Calculated properties

[r2SCAN, from the optical spectrum] Li2Sb [F-43m]: ω_p,intra = 5.44 eV
[PBEsol against the same mixture] FeTiTe [F-43m], compare: mixture: E(compound) − E(competing-phase mixture) in PBEsol = -63 meV/atom
[rev-vdW-DF2] γ-tin(II) fluoride [P41212]: atomic volume = 18.1 A^3/atom; vs measured: SnF2 (P212121): volume = 18.11 Å³/atom (diffraction)
[r²SCAN] yttrium sulphate [C222]: ε_∞ = 2.54, min ω_opt(Γ) = 32 cm⁻¹, maximum zone-center phonon frequency with LO-TO splitting = 1243 cm⁻¹